Computed values

At the hybrid DFT (HSE06) level, In3GaAs4 (Pmm2) shows a calculated widest gap near the Fermi level of 0.466 eV and a calculated gap between filled and empty levels of 0.466 eV. Measurements on In0.75Ga0.25As (alloy, F-43m) find a band gap of 0.57 eV (12 K, band-to-band photoluminescence peak).
At the vdW-DF2 level, a neutral K-site vacancy (VK) in K2Na3AuO4 (C2/m) (30-atom cell) shows a calculated widest gap near the Fermi level of 1.744 eV and a calculated gap between filled and empty levels of 0.000 eV.
At the hybrid DFT (HSE06) level, In4GaAl3N8 (Pm) shows a calculated widest gap near the Fermi level of 2.072 eV and a calculated gap between filled and empty levels of 2.072 eV.
According to TASK, a neutral Kr interstitial in TlSnCl3 (P-1) (30-atom cell) has a calculated widest gap near the Fermi level of 3.537 eV and a calculated gap between filled and empty levels of 3.537 eV.
According to GW (G₀W₀@r²SCAN), Cs at the Rb position (CsRb) in RbCdZrF7 (Cmcm) (1 in 4) has a calculated widest gap near the Fermi level of 8.731 eV and a calculated gap between filled and empty levels of 8.731 eV.
At the r²SCAN+D3(BJ) level, a neutral Sb-site vacancy (VSb) (site 3 of 5) in BiSb5Te9 (P3m1) (45-atom cell) (remark: doubtful: the moment doesn't fit the electron count, so bands are partly filled on this k-mesh) shows a calculated widest gap near the Fermi level of 0.294 eV and a calculated gap between filled and empty levels of 0.000 eV.
At the hybrid DFT (HSE06) level, Ge at the P position (GeP) in SrTiP2O8 (C2/c) (1 in 8) shows a calculated widest gap near the Fermi level of 2.386 eV, a calculated gap between filled and empty levels of 2.151 eV, a net spin moment of the cell of 1 μB and a largest spin moment on one atom of 0.782 μB. Experimentally, undoped SrTiP2O8 (phase not stated) has an optical gap of 3.6 eV (UV absorption edge, UV-Vis absorption).
At the hybrid DFT (HSE06) level, Y at the La position (YLa) in orthorhombic LaGaO3 (Pnma) (25% Y) shows a calculated widest gap near the Fermi level of 5.448 eV and a calculated gap between filled and empty levels of 5.448 eV. As measured, undoped LaGaO3 (orthorhombic perovskite, Pnma) has a band gap of 4.4 eV.
At the hybrid DFT (HSE06) level, Al at the Si position (AlSi) in SiGe (Pmmn) (1 in 16) shows a calculated widest gap near the Fermi level of 0.599 eV and a calculated gap between filled and empty levels of 0.000 eV. Measurements on Si0.5Ge0.5 (alloy, amorphous) find an optical gap of 1.45 eV (film, hydrogenated a-Si,Ge:H, about 50 at.% Ge, glow discharge, Tauc plot).
At the HISS level, CaAg2SnS4 (I-42m) shows a calculated widest gap near the Fermi level of 2.681 eV and a calculated gap between filled and empty levels of 2.681 eV.
According to mBEEF, Br at the Te position (BrTe) in wurtzite MgTe (1 in 18) (remark: doubtful: the moment doesn't fit the electron count, so bands are partly filled on this k-mesh) has a calculated widest gap near the Fermi level of 2.908 eV and a calculated gap between filled and empty levels of 0.000 eV. When undoped MgTe (β, wurtzite, P63mc) is measured, the band gap is 3.49 eV (direct).
At the optB86b-vdW level, Ti substituting for In in CaInO2Cl (C2/m) (1 in 6) shows a calculated widest gap near the Fermi level of 2.878 eV and a calculated gap between filled and empty levels of 0.000 eV.
At the DD-r²SCANH level, Tl2PbZrS4 (C2/c) shows a calculated widest gap near the Fermi level of 1.700 eV and a calculated gap between filled and empty levels of 1.700 eV.
According to DFT (PBEsol), Ge at the Ga position (GeGa) (site 1 of 2) in In2Ga2Al3N7 (R3m) (1 in 6) (remark: doubtful) has a calculated widest gap near the Fermi level of 0.275 eV.
At the HSE03 level, neutral As on the Sb site (AsSb) in InAl3As3Sb (P3m1) (32-atom cell) shows a calculated widest gap near the Fermi level of 1.071 eV and a calculated gap between filled and empty levels of 1.071 eV.
According to r²SCAN+D3(BJ), TeBr4 (P-1) has a calculated widest gap near the Fermi level of 2.210 eV and a calculated gap between filled and empty levels of 2.210 eV.